DFT results

DFT (PBE) run on SbAlP2 (#8) (remark: doubtful: it includes the strain energy of another functional's geometry) finished: E_form = -0.1 eV/atom
PBE+SOC run on rhombohedral BaTiO3 (R3m) finished: V/N = 13 Å^3/atom [experiment: volume 12.83 Å³/atom (diffraction)]
PBE+D3(BJ) run on GaBNAs (#187) finished: calculated lowest direct band-gap energy E_dir = 0.767 eV
DFT (PBE) run on cubic fluorite SnO2 (remark: doubtful) finished: electronic density of states near the Fermi level (within about 0.2 eV) = 0.010 states/eV per atom